First-principles data

Q: What does BEEF-vdW give for Rb3KCu2P2 [Pm]?
A: The volume per atom is 30.3 A^3/atom.

Task: estimate the r2SCAN+D3(BJ) result for InSbS [C2/m].
Answer: volume per atom 29.5 A^3/atom

Q: What does GGA-PBEsol give for AgGaSO [Pc] (P1 order with 50% unlike pairs)?
A: The volume per atom is 16.8 A^3/atom.

Task: estimate the GGA-PBEsol result for Pt2 S2 Se1 Te1 [P21/m, No. 11].
Answer: volume per atom 20.2 A^3/atom

Q: What does r²SCAN give for Cu3 Sb1 Se4 [Pc, No. 7]?
A: The volume per atom is 22.9 A^3/atom.
Experimentally, Cu3 Sb1 Se4 (I-42m) has a volume of 22.59 Å³/atom (diffraction).

Task: estimate the PET-OMAD-S (machine-learned potential) result for As1 Cl3 Cu3 [Pm, No. 6].
Answer: volume per atom 20.7 A^3/atom

Task: estimate the r²SCAN result for Rh2Al3In3 [Pmc21] (at 2 GPa).
Answer: volume per atom 18.0 A^3/atom

Task: estimate the SCAN+rVV10 result for Pt1 S3 Se1 Zr1 [Pm, No. 6].
Answer: volume per atom 21.5 A^3/atom

Q: What does rev-vdW-DF2 give for cubic NO2?
A: The volume per atom is 12.8 A^3/atom.
Experimentally, it has a volume of 12.94 Å³/atom (100 K, diffraction).

Task: estimate the GGA-PBEsol result for Ga2 In1 N6 Sc3 [Amm2, No. 38] (+2% biaxial strain in the (001) plane).
Answer: volume per atom 12.9 A^3/atom

Q: What does GGA-PBEsol give for Ge3 N8 Si3 [R3, No. 146] (-1.5% uniaxial strain along [0001])?
A: The volume per atom is 10.5 A^3/atom.

Task: estimate the PET-OMat-S (machine-learned potential) result for In6 Rh4 Sc3 Zr3 [Amm2, No. 38] (at 4 GPa).
Answer: volume per atom 19.5 A^3/atom

Task: estimate the HSE result for SrCu2GeS4 [P3221].
Answer: volume per atom 20.9 A^3/atom
In experiments on SrCu2GeS4 (P32), the volume is 20.81 Å³/atom (diffraction).

Q: What does LAK give for Na2 Pb1 Se4 Si1 [I-42m, No. 121]?
A: The volume per atom is 31.2 A^3/atom.

Task: estimate the DFT-LDA result for Ca1 Co1 Ni1 Si2 [I-4m2, No. 119].
Answer: volume per atom 14.2 A^3/atom

Q: What does SevenNet-l3i5 (machine-learned potential) give for cubic double perovskite Sr2AlTaO6 (+2% uniaxial strain along [110])?
A: The volume per atom is 12.3 A^3/atom.